Computed values

Measurements on MgNaSb (P4/nmm) find a volume of 27.57 Å³/atom (diffraction).
Q: What does PET-OMAD-S+D3(BJ) (machine-learned potential) give for MgNaSb (space group P4/nmm)?
A: The mean atomic volume is 25.2 Å3/atom.

Q: What does DFT-PBEsol give for ZnSn<sub>2</sub>BeTe<sub>4</sub> (space group C2/m) (-3% equibiaxial strain in (001))?
A: The mean atomic volume is 24.6 Å3/atom.

Task: estimate the SevenNet-l3i5+D3(BJ) (machine-learned potential) result for C<sub>12</sub>H<sub>10</sub>Cl<sub>2</sub>CdN<sub>2</sub>O<sub>4</sub> (space group P-1).
Answer: mean atomic volume 10.3 Å3/atom

Task: estimate the DFT-PBEsol result for InCu<sub>3</sub>AuCo (space group P3m1).
Answer: mean atomic volume 13.6 Å3/atom